Calculated properties

| Formula | Symmetry | Theory | Remark | Result | observed |
|---|---|---|---|---|---|
| C15 LaRu2 | Fd-3m | r²SCAN | the magnetic order is undecided | max. atomic moment 0.58 μB; magnetic polarization J 0.00 T; spin polarization ratio at the Fermi energy (absolute value) 0.00 %; energy advantage of parallel spin alignment over the best alternative arrangement -1 meV per magnetic atom | - |
| CrAlGe | F222 | r²SCAN | - | max. atomic moment 2.75 μB; magnetic polarization J 0.14 T; spin polarization ratio at the Fermi energy (absolute value) 34 % | CrAlGe (TiSi2 type, Fddd): saturation moment per atom 0.137 μB (5 K, spontaneous moment) |
| NiAsO3 | R3 | r2SCAN+U | - | max. atomic moment 1.70 μB; magnetic polarization J 0.00 T; energy advantage of parallel spin alignment over the best alternative arrangement -1 meV per magnetic atom | - |
| V9O22 | P2_1/m | r²SCAN | the magnetic order is undecided | max. atomic moment 0.31 μB; magnetic polarization J 0.03 T; spin polarization ratio at the Fermi energy (absolute value) 91 %; energy advantage of parallel spin alignment over the best alternative arrangement 0.0 meV per magnetic atom | - |
| Ti2NbSi | P42/n | r²SCAN | the magnetic order is undecided | max. atomic moment 0.26 μB; magnetic polarization J 0.00 T; spin polarization ratio at the Fermi energy (absolute value) 0.00 %; energy advantage of parallel spin alignment over the best alternative arrangement -1 meV per magnetic atom | - |
| TiCrMn | Amm2 | r²SCAN | - | max. atomic moment 2.54 μB; magnetic polarization J 0.00 T; spin polarization ratio at the Fermi energy (absolute value) 0.00 % | - |
| V2MnGa | Immm | r²SCAN | - | max. atomic moment 3.04 μB; magnetic polarization J 0.00 T; spin polarization ratio at the Fermi energy (absolute value) 0.00 % | - |
| MnNiRhSn | F-43m | r²SCAN | - | max. atomic moment 3.96 μB; magnetic polarization J 0.99 T; spin polarization ratio at the Fermi energy (absolute value) 55 %; energy advantage of parallel spin alignment over the best alternative arrangement 38 meV per magnetic atom | MnNiRhSn (L2_1 Heusler, Fm-3m): saturation moment per atom 1.01 μB |
| PbMn7O12 | Im-3 | r²SCAN | - | max. atomic moment 3.36 μB; magnetic polarization J 1.54 T; spin polarization ratio at the Fermi energy (absolute value) 100 % | PbMn7O12 (R-3): ordered moment 3.64 μB (for Mn, the largest of three sites' main Fourier components, at 1.5 K, by neutron diffraction, on a powder) |
| CoSeO3·H2O | P2_1/c | r2SCAN+U+rVV10 | - | max. atomic moment 2.60 μB; magnetic polarization J 0.00 T; energy advantage of parallel spin alignment over the best alternative arrangement -8 meV per magnetic atom | - |
| MnGa | I4_1/amd | PBEsol | - | max. atomic moment 2.78 μB; magnetic polarization J 1.23 T; spin polarization ratio at the Fermi energy (absolute value) 17 %; energy advantage of parallel spin alignment over the best alternative arrangement 29 meV per magnetic atom | MnGa (L1_0, P4/mmm): saturation magnetisation 0.78 T |
| Fe6CoSi | P4/mmm | r²SCAN | - | max. atomic moment 2.66 μB; magnetic polarization J 2.17 T; spin polarization ratio at the Fermi energy (absolute value) 35 %; energy advantage of parallel spin alignment over the best alternative arrangement 69 meV per magnetic atom | - |
| EuHfF7 | P2_1/m | r2SCAN+rVV10 | the magnetic order is undecided | max. atomic moment 5.86 μB; magnetic polarization J 0.49 T; energy advantage of parallel spin alignment over the best alternative arrangement 0.0 meV per magnetic atom | - |
| TlCr3S5 | C2/m | r²SCAN | the magnetic order is undecided | max. atomic moment 2.75 μB; magnetic polarization J 0.00 T; energy advantage of parallel spin alignment over the best alternative arrangement -16 meV per magnetic atom | - |
| ThMoSi2 | Cmcm | r²SCAN | - | max. atomic moment 0.43 μB; magnetic polarization J 0.00 T; spin polarization ratio at the Fermi energy (absolute value) 0.00 %; energy advantage of parallel spin alignment over the best alternative arrangement -10 meV per magnetic atom | - |
| ZrVO4 | P2/c | HSE06 | - | max. atomic moment 0.76 μB; magnetic polarization J 0.00 T; energy advantage of parallel spin alignment over the best alternative arrangement -2 meV per magnetic atom | - |
| BaMnC | P4/nmm | r2SCAN+rVV10 | - | max. atomic moment 2.00 μB; magnetic polarization J 0.00 T; spin polarization ratio at the Fermi energy (absolute value) 0.00 %; energy advantage of parallel spin alignment over the best alternative arrangement -22 meV per magnetic atom | - |
| CuMg2V2O8 | P2_1/c | r2SCAN+U | the magnetic order is undecided | max. atomic moment 0.71 μB; magnetic polarization J 0.08 T; energy advantage of parallel spin alignment over the best alternative arrangement 0.0 meV per magnetic atom | - |
| GeMoO4 | I4_1md | r2SCAN+U | - | max. atomic moment 1.13 μB; magnetic polarization J 0.37 T; energy advantage of parallel spin alignment over the best alternative arrangement 11 meV per magnetic atom | - |
| Cu11Mn13O32 | R3 | r2SCAN+U | - | max. atomic moment 4.19 μB; magnetic polarization J 0.57 T; energy advantage of parallel spin alignment over the best alternative arrangement -20 meV per magnetic atom | - |
| Fe6GeB2 | Immm | r²SCAN | - | max. atomic moment 2.64 μB; magnetic polarization J 1.78 T; spin polarization ratio at the Fermi energy (absolute value) 42 %; energy advantage of parallel spin alignment over the best alternative arrangement 85 meV per magnetic atom | - |
| MnAl2Si | P63/mmc | r²SCAN | - | max. atomic moment 0.80 μB; magnetic polarization J 0.00 T; spin polarization ratio at the Fermi energy (absolute value) 0.00 %; energy advantage of parallel spin alignment over the best alternative arrangement -12 meV per magnetic atom | - |
| B2 MnNi | Pm-3m | r²SCAN | - | max. atomic moment 3.78 μB; magnetic polarization J 2.25 T; spin polarization ratio at the Fermi energy (absolute value) 40 %; energy advantage of parallel spin alignment over the best alternative arrangement 139 meV per magnetic atom | - |
| RbNiAs | C2/m | r²SCAN | - | max. atomic moment 0.35 μB; magnetic polarization J 0.00 T; spin polarization ratio at the Fermi energy (absolute value) 0.00 %; energy advantage of parallel spin alignment over the best alternative arrangement -4 meV per magnetic atom | - |